Simulation summary

According to DFT (PBEsol), Ga2B2AsP3 in Pm has a lowest optical phonon at the zone centre (negative if imaginary) of 73.29 cm⁻¹.
According to MACE-MPA-0 (machine-learned potential), Ta2W3Ti4 in P-3m1 has a shear modulus (Hill average) of 30.48 GPa, a Young's modulus (Hill average) of 85.60 GPa, an elastic constant C11 of 193.5 GPa, an elastic constant C12 of 126.2 GPa, an elastic constant C13 of 122.1 GPa and an elastic constant C33 of 215.1 GPa.
At the DFT (r2SCAN) level, ZnHg3S2Se2 in C2 shows a density of 7.137 g/cm³, a mean distance to the nearest neighbour of 2.456 Å, a lattice constant a of 13.15 Å, a lattice constant b of 5.925 Å, a lattice constant c of 5.919 Å and a β of the conventional cell of 116.2 °.
According to SCAN, Ti4InGeC2 in P-6m2 has a calculated band gap of 0.00 eV.
At the MACE-MPA-0 (machine-learned potential) level, Rb2MgSiSe4 in I-42m shows an elastic constant C11 of 29.89 GPa, an elastic constant C12 of 11.64 GPa, an elastic constant C13 of 7.50 GPa, an elastic constant C33 of 66.92 GPa and an elastic constant C44 of -16.65 GPa.
At the hybrid DFT (HSE06) level, AlBN2 in Pm shows a calculated band gap of 2.63 eV.
According to DFT (PBEsol), Sn2Pb2S3Se in Cm has a lowest optical phonon at the zone centre (negative if imaginary) of 34.06 cm⁻¹.
At the hybrid DFT (HSE06) level, Cd3Hg2S5 in R3m (-3% uniaxial strain along [0001]) shows a calculated smallest direct gap of 1.147 eV, an energy relative to the unstrained cell of 5.070 meV/atom and a uniaxial stress, positive in tension of -2.057 GPa.
According to DFT (LDA), Rb2VCl3F in Immm (+0.8% uniaxial strain along [001]) (remark: not the ground state) has a magnetic moment of 0.43 μB/atom.
At the DFT (LDA) level, HfZr5N6 in P4/mmm shows a volume of 11.5 Å³/atom.
According to GFN1-xTB (tight binding), 3C-SiC (+1.5% shear strain between [110] and [001]) has an energy relative to the unstrained cell of 1.398 meV/atom and a shear stress of 2.657 GPa.
At the hybrid DFT (HSE06) level, Zn4Pt2GaSi in P-6m2 shows a formation energy of -0.51 eV/atom.
At the SevenNet-l3i5 (machine-learned potential) level, Sr2YAlAg2Se6 in Cm shows a bulk modulus of 51 GPa.
According to DFT (PBEsol), Ga3AlP2Sb2 in Cmm2 (+4.5% uniaxial strain along [001]) has an energy relative to the unstrained cell of 11.35 meV/atom and a uniaxial stress, positive in tension of 3.521 GPa.
At the PET-OMAD-S (machine-learned potential) level, Mg2Pd2Al in Immm (+1.5% uniaxial strain along [001]) (remark: without LO-TO splitting) shows a highest zone-center phonon of 378 cm-1.
According to HSE06+D3(BJ), PtSe2Br6 in P-1 has an electron effective mass of 0.50 m_e.
At the DFT (PBEsol) level, ordered Mg0.2Zn0.8O in I4/m (remark: without LO-TO splitting) shows a highest zone-center phonon of 467 cm-1.
At the DFT (LDA) level, Mn2FeZn in F-43m shows a magnetic moment of 1.55 μB/atom.
When Rh2Sb (Pnma) is measured, the volume is 15.89 Å³/atom (diffraction). At the hybrid DFT (HSE06) level, Rh2Sb in Fm-3m shows a volume of 17.6 Å³/atom.
According to DFT (r2SCAN), Hg2CdSeTe2 in Imm2 (at 3 GPa) has a volume of 31.3 Å³/atom.
At the DFT (PBEsol) level, ScAl2N3 in P3m1 (at 12 GPa) shows a calculated smallest direct gap of 3.042 eV.
According to TM, ZrTiAg in I4mm (+2% uniaxial strain along [100], other dimensions held) has a density of states within about 0.2 eV of the Fermi level of 0.627 states/eV per atom, a mean Fermi velocity of 3.334 10⁵ m/s, an energy relative to the unstrained cell of 3.483 meV/atom and a uniaxial stress, positive in tension of 3.355 GPa.
At the PET-OMAD-S (machine-learned potential) level, SrCaZnAs2 in Cmc21 (-0.8% biaxial strain in the (100) plane) shows a lowest optical phonon at the zone centre (negative if imaginary) of 77.38 cm⁻¹.
At the optB86b-vdW level, Ga2AlAs3 in C222 shows a calculated band gap of 0.85 eV.
According to SevenNet-l3i5 (machine-learned potential), HfPtO4 in I4_1md has a bulk modulus of 219 GPa.
At the DFT (r2SCAN) level, InGa5Sb6 in P-4m2 shows a formation energy of -0.22 eV/atom.
According to rMS-RPBEl, MgGa2S4 in Cmcm (remark: doubtful: it includes the strain energy of another functional's geometry) has a formation energy of -0.61 eV/atom.
According to GFN1-xTB (tight binding), NbMoS3Se in P3m1 (-0.75% uniaxial strain along [11-20]) (remark: doubtful: it relaxed to a cell whose proportions differ from the given one's by over 8%) has a volume of 17.2 Å³/atom.
According to DFT (PBEsol), Nb2Pt in I4/mcm has a formation energy of -0.40 eV/atom.
According to SCAN+rVV10, WPtAl in P4/nmm has a density of states within about 0.2 eV of the Fermi level of 0.399 states/eV per atom.
At the DFT (r2SCAN) level, LiMgSeI in R3m shows an electron effective mass of 0.26 m_e.
Measurements on unstrained PbTiO3 (P4mm) find an electronic permittivity of 6.25 and a refractive index of 2.6977 (at 589 nm). At the DFT (r2SCAN) level, tetragonal perovskite PbTiO3 (+1.5% shear strain between [001] and [100]) shows a lowest optical phonon at the zone centre (negative if imaginary) of 99.09 cm⁻¹, a mean electronic relative permittivity of 5.935 and a long-wavelength refractive index (mean over directions) of 2.436.